crystal, space group, system, functional, remark, magnetic moment [μB per atom], expt.
NiC2N2SeS, No. 8, -1.5% uniaxial strain along [010], rVV10, -, 0.3, -
AgMnInTe3, P1, -1.5% biaxial strain in the (100) plane, DFT-r2SCAN, -, 0.0, -
LiNi, No. 166, on the lattice of MgNi, DFT-HSE06, -, 0.3, -
WVS2Se2, No. 156, -, HSE06+D3(BJ), -, 0.2, -
La2Co2PbSi, No. 99, -, r2SCAN+rVV10, -, 0.5, -
CrSeTe, No. 156, -, rVV10+SOC, -, 0.8, -
EuCoGe3, No. 107, -, DFT-r2SCAN, -, 1.3, -
Na2AuCoO4, No. 6, -, DFT (LDA), -, 0.0, -
NiCN2 (nickel carbodiimide), No. 187, -, LDA+U, -, 0.0, -
Sc2HfVO, P4/mmm, on the lattice of Sc2HfNbO, LAK, -, 0.3, -
AgCoZnGa, F-43m, -, AM05, -, 0.1, -
ScFeO3, No. 167, -, revTPSS, -, 0.8, -
NiNbTe, No. 156, on the lattice of NiSbTe, r2SCAN+SOC, -, 0.3, -
TaTiNi2Ge4, No. 99, at 10 GPa, HSE12s, -, 0.2, -
MnPt2, No. 71, -, DFT-r2SCAN, not the ground state, 1.4, -
Co5Al3, Im-3m, -, DFT-PBEsol, -, 0.5, -
CoPd7, No. 225, -, DFT-HSE06, doubtful, 0.6, -
MnNbVO6, No. 1, -, DFT-PBEsol, -, 0.6, -
FeRhF6, R-3, -, DFT (LDA), -, 0.6, -
MnHfO3, No. 148, on the lattice of MnPtO3, vdW-DF2, -, 0.0, -
RhPd, P-6m2, on the lattice of PtPd, PBEsol+SOC, -, 0.3, -
Fe4Sn3, No. 139, -, DFT-HSE06, -, 1.7, -
Co2AlSi, No. 225, "+1.6% biaxial strain in the (110) plane, other dimensions held", TPSS, -, 0.3, -
hexagonal Fe3Sn, -, "+1% uniaxial strain along [1-100], other dimensions held", BLYP, -, 1.8, "unstrained Fe3Sn (P63/mmc): saturation moment per atom = 1.7 μB (single crystal, 2 K, SQUID magnetometry)"
NiCo2Cd3, No. 123, -, PBEsol+SOC, -, 0.3, -
L10 IrMn, P4/mmm, +1.5% uniaxial strain along [001], SCAN, -, 0.0, -
LaFeO3 (lanthanum ferrite), No. 74, -, HISS, -, 1.0, "LaFeO3 (orthorhombic perovskite, Pnma): saturation moment per atom = 0.0088 μB (single crystal, in a saturating field, weak ferromagnetic moment of canted antiferromagnet, bulk)"
BaSrIrNiO6, No. 216, -, TPSS, -, 0.5, -
SrVF6, R-3m, +2% biaxial strain in the (11-20) plane, LDA+U, -, 0.1, -
MnRh2Sb, No. 225, on the lattice of MnCo2Sb, PBEsol+SOC, -, 1.1, -
PdRuF6, R-3, -, AM05, "doubtful: a missing or small moment may come from starting with too little spin, or none", 0.2, -
TiCo7, No. 225, on the lattice of TiRh7, PBEsol+SOC, doubtful, 1.3, -